With MEAM (force field), we obtain for V<sub>2</sub>Ni [Fmmm] (+2% (010) biaxial strain, out-of-plane dimension fixed) (remark: doubtful: it relaxed to a cell whose proportions differ from the given one's by over 8%; without LO-TO splitting) a highest optical phonon frequency at Γ of 309 cm-1. With AM05, we obtain for Pb<sub>2</sub>In<sub>2</sub>O<sub>5</sub> [P4/mmm] (remark: without LO-TO splitting) a highest optical phonon frequency at Γ of 678 cm-1. Calculations on CaCo<sub>2</sub>Si<sub>2</sub> [I4/mmm] (uniaxial [110] strain of +3%) with r²SCAN (remark: without LO-TO splitting) yield a highest optical phonon frequency at Γ of 389 cm-1. Calculations on CdAl<sub>2</sub>SeTe<sub>3</sub> [P1] (lattice parameters set to ZnAl<sub>2</sub>SeTe<sub>3</sub> values) with MACE-MPA-0 (machine-learned potential) (remark: without LO-TO splitting) yield a highest optical phonon frequency at Γ of 344 cm-1. With SevenNet-0 (machine-learned potential), we obtain for Ba<sub>2</sub>SrB<sub>2</sub>O<sub>6</sub> [C2/m] (remark: without LO-TO splitting) a highest optical phonon frequency at Γ of 1175 cm-1. Calculations on ZrAgGa<sub>2</sub> [P4/mmm] (P = 1.5 GPa) with GGA-PBEsol (remark: without LO-TO splitting) yield a highest optical phonon frequency at Γ of 230 cm-1. Calculations on WC-type zirconium monotelluride (uniaxial [11-20] strain of -0.75%) with r²SCAN (remark: without LO-TO splitting) yield a highest optical phonon frequency at Γ of 204 cm-1. Calculations on skippenite (Bi2Se2Te) [R-3m] (-1.5% biaxial strain in the (0001) plane) with PET-OMat-S+D3(BJ) (machine-learned potential) (remark: without LO-TO splitting) yield a highest optical phonon frequency at Γ of 174 cm-1. Measurements on unstrained Bi2Se2Te (rhombohedral tetradymite-type, R-3m) find a highest zone-centre phonon of 159 cm⁻¹ (300 K, polarised micro-Raman). Calculations on α-TiPt (+1% (001) biaxial strain) with MACE-MPA-0 (machine-learned potential) (remark: without LO-TO splitting) yield a highest optical phonon frequency at Γ of 210 cm-1. Calculations on ZrTiPd [P4/nmm] (+1.6% (001) biaxial strain, out-of-plane dimension fixed) with HSE (remark: without LO-TO splitting) yield a highest optical phonon frequency at Γ of 286 cm-1. With r²SCAN, we obtain for Al<sub>3</sub>PAs<sub>2</sub> [P3m1] (remark: without LO-TO splitting) a highest optical phonon frequency at Γ of 454 cm-1. Calculations on Al<sub>4</sub>AsO<sub>3</sub> [I4/mmm] with r²SCAN (remark: without LO-TO splitting) yield a highest optical phonon frequency at Γ of 758 cm-1. Calculations on CsNa<sub>2</sub>Bi [Pmmn] (uniaxial [010] strain of -1%) with r²SCAN (remark: without LO-TO splitting) yield a highest optical phonon frequency at Γ of 183 cm-1. Calculations on SrMgPCl [P3m1] with GGA-PBEsol (remark: without LO-TO splitting) yield a highest optical phonon frequency at Γ of 307 cm-1. With GGA-PBEsol, we obtain for WPt<sub>2</sub> [Immm] (remark: without LO-TO splitting) a highest optical phonon frequency at Γ of 190 cm-1. Calculations on ZrMoZn<sub>4</sub> [F-43m] (+1% (111) biaxial strain, out-of-plane dimension fixed) with HSE (remark: without LO-TO splitting) yield a highest optical phonon frequency at Γ of 312 cm-1. With rVV10, we obtain for V2MoTe6 [C2/m] (-2.25% uniaxial strain along [010], other dimensions held) (remark: without LO-TO splitting) a highest optical phonon frequency at Γ of 304 cm-1. Calculations on orthorhombic Cs₂PtCl₂Br₂ [Pmm2] with PET-OMAD-S (machine-learned potential) (remark: without LO-TO splitting) yield a highest optical phonon frequency at Γ of 314 cm-1. Calculations on MoAg<sub>3</sub> [Pmmm] with SG4 (remark: without LO-TO splitting) yield a highest optical phonon frequency at Γ of 208 cm-1. Calculations on In<sub>4</sub>B<sub>2</sub>As<sub>3</sub>Sb<sub>3</sub> [P3m1] (lattice parameters set to Ga<sub>4</sub>B<sub>2</sub>As<sub>3</sub>Sb<sub>3</sub> values) with r²SCAN (remark: without LO-TO splitting) yield a highest optical phonon frequency at Γ of 670 cm-1. With GGA-PBEsol, we obtain for CsNaMg<sub>2</sub>As<sub>2</sub> [P4mm] (remark: without LO-TO splitting) a highest optical phonon frequency at Γ of 296 cm-1. Calculations on strontium thiogallate [I422] with r2SCAN+D3(BJ)-ATM (remark: without LO-TO splitting) yield a highest optical phonon frequency at Γ of 406 cm-1. Calculations on scandium monosulfide [P6<sub>3</sub>/mmc] with GGA-PBEsol (remark: without LO-TO splitting) yield a highest optical phonon frequency at Γ of 314 cm-1. With r²SCAN, we obtain for NaIBr<sub>2</sub> [P6<sub>3</sub>/mmc] (remark: without LO-TO splitting) a highest optical phonon frequency at Γ of 208 cm-1. With GGA-PBEsol, we obtain for CsSrH<sub>2</sub>F [P4/mmm] (P = 1 GPa) (remark: without LO-TO splitting) a highest optical phonon frequency at Γ of 1123 cm-1. With HSE, we obtain for LaZnSbN [R3m] (remark: without LO-TO splitting) a highest optical phonon frequency at Γ of 572 cm-1. Calculations on Ti2VSi2 [P4/mbm] (-1% uniaxial strain along [110]) with HSE (remark: without LO-TO splitting) yield a highest optical phonon frequency at Γ of 513 cm-1. Calculations on alpha-boron [R-3m] (+2.4% (0001) biaxial strain, out-of-plane dimension fixed) with r²SCAN (remark: without LO-TO splitting) yield a highest optical phonon frequency at Γ of 1154 cm-1. Calculations on In<sub>3</sub>GaPSb<sub>3</sub> [Pm] ([001]–[010] shear strain: +3%) with GGA-PBEsol (remark: without LO-TO splitting) yield a highest optical phonon frequency at Γ of 283 cm-1. With r²SCAN, we obtain for ScAlN<sub>2</sub> [Pmmn] (remark: without LO-TO splitting) a highest optical phonon frequency at Γ of 705 cm-1. With r²SCAN, we obtain for GeSiO<sub>4</sub> [Cmmm] (P = 3 GPa) (remark: without LO-TO splitting) a highest optical phonon frequency at Γ of 920 cm-1. With EAM (force field), we obtain for Mo<sub>3</sub>Cu<sub>2</sub>Al<sub>3</sub> [P3m1] (remark: without LO-TO splitting) a highest optical phonon frequency at Γ of 273 cm-1.